DFT results

Cu4Mo5O17 in P-1 was studied in r2SCAN+U, where its bulk elastic modulus equals 78 GPa.
Within r2SCAN meta-GGA, Ti2AuN MAX phase is found to have a formation energy from the elements of -1.2 eV atom⁻¹.
Ge2 La1 Ru2 in I4/mmm was studied in r2SCAN meta-GGA, where its net spin moment equals 0.0 μ_B/atom.
MnW(PO4)2 in P21/m (transition: Néel) was studied in HSE06 fit to orders, Monte Carlo, where its Néel point from a fit to magnetic orders with the HSE06 hybrid functional equals 33 K.
zinc-blende InAs in F-43m was studied in r2SCAN meta-GGA, where its volume equals 28 A^3/atom. In the lab, it shows a volume of 27.79 Å³/atom (diffraction).
Within r2SCAN meta-GGA, H1 O3 Rb1 Te1 in P-1 is found to have a bulk elastic modulus of 16 GPa.
MgGaAlSe4 in I-4 was studied in r2SCAN+rVV10, where its net spin moment equals 0.0 μ_B/atom.
Within r2SCAN+rVV10, harmonic, As2 Cd1 in I4122 is found to have a lowest optical phonon frequency ω_opt(Γ) in r2SCAN (< 0 if imaginary) of 50 1/cm, a highest zone-centre mode frequency from r²SCAN, neglecting LO–TO splitting of 258 1/cm, a lowest r2SCAN vibrational frequency among modes that double the unit cell (negative for an imaginary mode) of 26 1/cm, a softest unstable phonon frequency calculated with the r2SCAN functional (negative, or 0 if there is none) of 0 1/cm, a highest frequency in the r²SCAN phonon dispersion of 264 1/cm and a mean phonon wavenumber at the r²SCAN level of 144 1/cm.
Within r2SCAN meta-GGA, Fe4 Mn3 in I4/mmm is found to have a density ρ of 7.29 g/cm^3, an energy above the lowest-energy combination of other phases of 62 meV/atom, a cohesive energy per atom of 3.99 eV atom⁻¹ and a density of states at the Fermi level of 0.75 per eV per atom.
Within r2SCAN+rVV10, Ag1 As2 In3 S2 in P-4m2 is found to have a calculated min. direct gap of 0.18 eV.
Within r2SCAN meta-GGA, Li1 O2 Ta1(0001) surface in P63/mmc is found to have an ionization potential (IP) of 1.6 eV.
As1 Cu3 Te4(102) surface in I-42m was studied in r2SCAN+rVV10, where its E_surf equals 0.4 J/m2.
Within r2SCAN+U, Fe1 O4 V1 in I41md is found to have a volume of 10 A^3/atom. Measurements on Fe1 O4 V1 (Cmcm) find a volume of 11.86 Å³/atom (diffraction).
F5 Li1 Sn1 in C2/c was studied in r2SCAN meta-GGA, where its formation energy from the elements equals -2.8 eV atom⁻¹.
Within r2SCAN meta-GGA, Hf3 N4 Ti1(021) surface in Cmmm is found to have a workfunction of 2.2 eV.
Ba2In2O5 in Ima2 was studied in r2SCAN meta-GGA, where its rigidity modulus equals 42 GPa and its Young's modulus (Y) equals 111 GPa.